Calculated properties

At the PBEsol level, the (101) surface of Zr4IrPt (space group P4/mcc) (4.2 Å film) shows a surface energy of 1.92 J/m2. At the HSE06 level, orthorhombic calcium yttrium selenide CaY₂Se₄ (space group Imma) shows a theoretical widest gap near the Fermi level of 1.948 eV and a theoretical gap between filled and empty levels of 1.948 eV. At the HSE06 level, a (101) film of W2Cr (about 12 Å thick ({310} on the underlying cubic axes), with Si for the outermost W) shows a theoretical band gap of 0.00 eV. According to SCAN+rVV10, Ce substituting for Ta in alpha-Ta2C (space group P-3m1) (1 in 18) has a density of states within about 0.4 eV of the Fermi level of 0.394 states/eV per atom. At the r2SCAN level, Ti_V in triclinic Ag₂AsO₆V (space group P1̄) (1 out of 4) shows a lattice constant a of 6.256 Å, a lattice constant b of 6.485 Å, a lattice constant c of 7.175 Å, a mean distance from the doped site to its 4 nearest neighbours of 1.897 Å and a change in volume per atom of 0.340 %. At the r2SCAN level, a neutral F interstitial in FrRuF6 (space group R-3m) (24-atom cell, from the pure elements) shows a formation energy of 0.88 eV. According to GAM, La_Ca (next to 8 Ag) in tetragonal Ca-Ag-Ga compound Ca₃Ag₂Ga (space group P4/mmm) (with 16.7% lanthanum) has a density of states within about 0.4 eV of the Fermi level of 1.138 states/eV per atom. At the vdW-DF2 level, a (010)-oriented surface of monoclinic tin zinc oxide SnZnO₂ (space group Pm) (8.5 Å thick layer) shows an ionization potential of 4.91 eV. According to HSE06, Bi_Si in orthorhombic platinum silicide PtSi₂ (space group Pnnm) (1 out of 16) has a density of states within about 0.4 eV of the Fermi level of 0.234 states/eV per atom. According to HISS+SOC, the (001) surface of Bi3GaO6 (space group P21/c) (4.1 Å film) (remark: doubtful: the cell's symmetry or starting geometry may have kept it from a lower structure) has a theoretical smallest direct gap of 2.680 eV. According to SevenNet-0 (machine-learned potential), a neutral Nb-on-Mo antisite in Nb2VMo (space group Fm-3m) (32-atom cell, from the pure elements) has a formation energy of 0.47 eV. At the r2SCAN level, a sheet of CuF3 shows a largest spin moment on one atom of 1.204 μB. According to HSE06, an atomically thin sheet of rhombohedral Cl₃Cr (layer count 1) has a theoretical band gap of 4.04 eV. Experiment gives Cl3Cr (2D monolayer of edge-sharing CrCl6 octahedra, R-3) a band gap of 2.68 eV (monolayer, film, 4.3 K, scanning tunnelling spectroscopy). At the MACE-MPA-0+D3(BJ) (machine-learned potential) level, a (0001)-oriented surface of trigonal cesium cerium chloride Cs₂CeCl₆ (space group P3̄m1) (6.0 Å thick layer) shows a surface energy of 0.16 J/m2. At the optPBE-vdW level, a (010) film of NiV2Se4 (about 8 Å thick, with Te for the outermost Se) shows a density of states within about 0.2 eV of the Fermi level of 0.716 states/eV per atom, a spin polarisation near the Fermi level of 3.70 % and a largest spin moment on one atom of 1.110 μB. At the LDA level, HfMo2O8 (space group P-3m1) shows a theoretical smallest direct gap of 3.329 eV. At the r2SCAN level, monoclinic CGa₃NP₂Si (space group Pm) shows a hole mass (harmonic mean over directions) of 0.383 m_e, a shear modulus (Hill average) of 88.36 GPa, a Young's modulus (Hill average) of 216.9 GPa, an energy of mixing from Ga3SiCN3 and Ga3SiCP3 in the Pm structure of 88.32 meV/atom, a Poisson's ratio (Hill average) of 0.227 and a Vickers hardness (empirical estimate) of 13.34 GPa. According to r2SCAN, a (100)-oriented slab of Mo-Al compound MoAl (slab thickness of about 8 Å) has a work function of 4.11 eV. At the HSE06 level, rhombohedral ordered CoGe₀.₃₇₅Si₀.₆₂₅ (space group R3) shows a theoretical gap between filled and empty levels of 0.000 eV. According to HSE06, orthorhombic Ti-Ru-Ir compound Ti₆Ru₅Ir (space group Immm) has a density of states within about 0.4 eV of the Fermi level of 0.239 states/eV per atom. According to PBEsol, a (010)-oriented surface of monoclinic AlBInSb₃ (space group Cm) (6.2 Å thick layer) has a theoretical band gap of 0.00 eV. At the HSE06 level, a (112̄0)-oriented surface of hexagonal barium gold tin arsenide Ba₂Au₂SnAs (space group P6̄m2) (6.9 Å thick layer) shows a work function of 3.35 eV. According to PBEsol, Co_Cr[0] in orthorhombic chromium cobalt boride CrCoB (space group Fmmm) (cell size N_atoms = 36) has a mean outward shift of the defect site's first shell of neighbours of -0.005 Å and a largest shift of a host atom of 0.053 Å. According to PET-MAD-S 1.6 (machine-learned potential), Au_Ag in cubic Y-Pd-Ag compound Y₂PdAg (space group Fm3̄m) (1 out of 8) has a substitution energy of -1.28 eV.